DFT results

When Fe2UGe2 (I4/mmm) is calculated with LDA, the density of states N(E) averaged over approximately EF ± 0.2 eV is 1.243 states/eV per atom, the spin polarisation in the vicinity of the Fermi level is 29.09 % and the maximum spin magnetic moment on a single atom is 0.735 Bohr magnetons.
When Hg2SnSiP4 (I-4) is calculated with PBEsol (remark: without LO-TO splitting), the highest-frequency Γ mode without LO–TO splitting is 447 cm^-1.
When KAuSe2 (P4/mbm) is calculated with SevenNet-0 (machine-learned potential), the arithmetic mean of the Voigt and Reuss shear moduli is 5.18 GPa, the Young's modulus (Voigt–Reuss–Hill average) is 13.77 GPa, the elastic tensor component C11 is 18.60 GPa, the elastic tensor component C12 is 9.75 GPa, the elastic tensor component C13 is 7.51 GPa and the elastic tensor component C33 is 38.60 GPa.
We ran LDA+SOC on CS14 (R-3m) (remark: doubtful) and found that its hole eff. mass (directional harmonic avg.) is 3.239 m₀.
When Li6PO5I (F-43m) is calculated with HSE06+BSE, the median ħω of optical transitions is 8.858 eV.
We ran HSE06 on Ir3Ta4 (P6/mmm) (remark: doubtful: it includes the strain energy of another functional's geometry) and found that its E_f is -0.61 eV per atom.
We ran rVV10 on Ag (Im-3m) (at 2 GPa) and found that its atomic volume is 17.9 Å3/atom. In experiments on Ag (Fm-3m) at ambient pressure, the volume is 17.05 Å³/atom (293 K, diffraction).
We ran r²SCAN+SOC on ThCr2Si2-type Co2NpSi2 (remark: not the ground state) and found that its density of states N(E) averaged over approximately EF ± 0.2 eV is 0.738 states/eV per atom, its maximum spin magnetic moment on a single atom is 3.250 Bohr magnetons and its maximum absolute site-resolved orbital moment m_orb is 1.663 Bohr magnetons.
When Y2Au2ZnHg2 (P1) is calculated with BEEF-vdW (remark: doubtful: a label or description may not fit the structure that was computed), the density of states N(E) averaged over approximately EF ± 0.4 eV is 0.524 states/eV per atom.
We ran r²SCAN on AlSb (Pa-3) and found that its atomic volume is 27.1 Å3/atom. Experimentally, AlSb (F-43m) has a volume of 28.86 Å³/atom (diffraction).
When D03 AlFe3 is calculated with MS-B86bl, the total magnetic moment per atom is 1.66 μ_B/atom. Measurements on AlFe3 (Fm-3m) find a saturation moment per atom of 1.3 μB.
We ran BEEF-vdW on In4SnSe4 (Pa-3) and found that its hole eff. mass (directional harmonic avg.) is 0.309 m₀.
When Au2Cu (Fmmm) (I4mm order) is calculated with LAK, the density of states N(E) averaged over approximately EF ± 0.4 eV is 0.267 states/eV per atom.
When Ti2TaSn (P42/mmc) is calculated with HLE17, the density of states N(E) averaged over approximately EF ± 0.2 eV is 1.820 states/eV per atom.
We ran HSE06 on AuSnSb (F-43m) and found that its calculated Eg is 0.00 eV.
We ran PBEsol on simple cubic BiBaO3 and found that its atomic volume is 16.5 Å3/atom. Measurements on BiBaO3 (C2/m) find a volume of 16.42 Å³/atom (diffraction).
When RuO4 (C2/c) (at 3 GPa) is calculated with rev-vdW-DF2, the atomic volume is 13.2 Å3/atom.
We ran GW (G0W0@HSE06) on Sc2Si4O11 (P-1) (+1.6% uniaxial strain along [100], other dimensions held) and found that its calculated min. direct gap is 7.699 eV.
When AlRuBi2O6 (R-3) is calculated with revTPSS, the density of states N(E) averaged over approximately EF ± 0.2 eV is 0.421 states/eV per atom, the spin polarisation in the vicinity of the Fermi level is -95.49 % and the maximum spin magnetic moment on a single atom is 0.721 Bohr magnetons.
When Co2W (Fd-3m) is calculated with r²SCAN, the density of states N(E) averaged over approximately EF ± 0.2 eV is 1.038 states/eV per atom, the spin polarisation in the vicinity of the Fermi level is -20.87 %, the arithmetic mean of the Voigt and Reuss shear moduli is 86.14 GPa, the Young's modulus (Voigt–Reuss–Hill average) is 230.1 GPa, the elastic tensor component C11 is 339.3 GPa and the elastic tensor component C12 is 180.8 GPa.
When γ′-Co3Ta is calculated with rMS-RPBEl, the atomic volume is 11.7 Å3/atom. In experiments on Co3Ta (Pm-3m), the volume is 12.36 Å³/atom (diffraction).
When Bi4SSeTe4 (R3m) (+2% uniaxial strain along [11-20]) is calculated with rev-vdW-DF2, the atomic volume is 32.3 Å3/atom.
When VSr2GeO6 (Fm-3m) (+1.5% shear strain between [001] and [110]) is calculated with BLYP, the density of states N(E) averaged over approximately EF ± 0.2 eV is 0.431 states/eV per atom, the spin polarisation in the vicinity of the Fermi level is 100 % and the maximum spin magnetic moment on a single atom is 0.980 Bohr magnetons.
When Cu2Mg2PAs (P-6m2) is calculated with r²SCAN, the reflectivity at 589 nm is 46.47 %, the refractive index at 589 nm is 4.061, the extinction coefficient k at 589 nm is 2.175, the refractive index at 193 nm is 1.494 and the extinction coefficient k at 193 nm is 2.118.